First-principles data

formula; symmetry; system; measured; theory; remark; result
MgZnHgTe3; Imm2; -; -; AM05; -; harmonic mean of the directional hole effective masses 0.176 m₀
KLaRu2Se6; P4/mmm; -; -; r²SCAN; doubtful: it includes the strain energy of another functional's geometry; heat of formation -0.74 eV atom⁻¹
MgPbGe2N4; Cm; at a pressure of 5 GPa; -; HSE06@PBE; -; theoretical bandgap energy 1.93 eV
LiIrAl2; Fm-3m; -; -; PBE; -; heat of formation -0.71 eV atom⁻¹
HfTi2MoSi4; Pmmm; -; -; r²SCAN; -; heat of formation -0.38 eV atom⁻¹
ScZr2V; Pmm2; -; -; r²SCAN; -; "density of states within about 0.2 eV of the Fermi energy 0.855 states/eV per atom; mean Fermi speed 2.849 10⁵ m/s; spin polarization ratio near the Fermi energy -26.73 %; largest atomic spin magnetic moment 2.366 Bohr magnetons"
Mg3CuO4; Pm-3m; -; -; LAK; -; cell volume per atom 9.4 Å³ per atom
SrCaZr2O6; P4/mmm; -; -; RPBE; doubtful: it includes the strain energy of another functional's geometry; heat of formation -3.04 eV atom⁻¹
Y6InAlN8; P-42m; -; -; PBEsol; -; "ρ 4.960 g/cc; avg. NN distance r_NN 2.149 Å; unit-cell parameter a 5.106 Å; lattice parameter c 10.11 Å; Y-site bond length averaged over the 4 nearest neighbours 2.245 Å"
LaPtSi; I41md; -; a = 4.249, c = 14.534 Å (tetragonal, ordered derivative of alpha-ThSi2 type, powder, X-ray diffraction); LDA; -; "ρ 9.428 g/cc; avg. NN distance r_NN 2.655 Å; unit-cell parameter a 4.212 Å; lattice parameter c 14.38 Å; Pt-site bond length averaged over the 3 nearest neighbours 2.414 Å"
SnSSe; -; sheet, +1.2% biaxial strain in its plane; -; PBEsol; -; "avg. NN distance r_NN 2.638 Å; distance between the outermost atomic planes 3.031 Å; shortest Sn nearest-neighbour distance 2.609 Å; distance from Sn to its farthest first-shell neighbor 2.697 Å"
Co3Cu7Sb3; P63; -; -; PBE; -; "unit-cell parameter a 7.244 Å; lattice parameter c 7.932 Å"
ThCr2Si2-type BaCo2As2; -; spin-paired calculation; -; LDA; doubtful; density of states within about 0.4 eV of the Fermi energy 0.873 states/eV per atom
InAlO3; Pm-3m; -; -; MACE-MPA-0 (machine-learned potential); -; compression modulus 146 GPa
Al2AsSb; P3m1; +1% uniaxial strain along [1-100]; -; PBE+D3; -; average electron effective mass 0.20 m₀
TiMo3Fe8; P3m1; -; -; LDA; -; "unit-cell parameter a 4.596 Å; lattice parameter c 7.453 Å; ρ 9.530 g/cc; avg. NN distance r_NN 2.384 Å; shortest Mo nearest-neighbour distance 2.657 Å; distance from Mo to its farthest first-shell neighbor 2.837 Å"
SnSi2; I4/mmm; at a pressure of 3 GPa; -; PBEsol; -; "ρ 5.348 g/cc; avg. NN distance r_NN 2.655 Å; shortest Sn nearest-neighbor distance 2.962 Å"
ordered Sn0.5Ge0.5O; P4/nmm; (001)-plane biaxial strain: +3%; -; HSE06@PBE; -; theoretical lowest direct bandgap 2.551 eV
MgLiSn; F-43m; -; -; PBE; -; minimum optical phonon frequency ω_min at the Γ point (imaginary modes negative) 146.3 1/cm
FeCu; R-3m; -; Fe0.5Cu0.5 (alloy, Fm-3m): ordered moment = 2.35 μB (for Fe, low-temperature saturation magnetization); PBEsol; -; "density of states within about 0.2 eV of the Fermi energy 0.883 states/eV per atom; mean Fermi speed 3.690 10⁵ m/s; spin polarization ratio near the Fermi energy -39.57 %; largest atomic spin magnetic moment 2.264 Bohr magnetons"
NbSnS4; P2/m; -; -; PBE; -; density of states within about 0.4 eV of the Fermi energy 0.351 states/eV per atom
GeBi2Te4; -; 2D sheet; -; HSE06@PBE; -; theoretical lowest direct bandgap 1.049 eV
Sr2FeNiO6; P4/mmm; shear strain of +2.25% between the [001] and [100] directions; -; PBE; doubtful; spin polarization ratio near the Fermi energy -40.85 %
RbTlBi2O4; C2; under uniaxial strain of -2% in the [100] direction; -; HSE06@PBE; -; theoretical bandgap energy 3.14 eV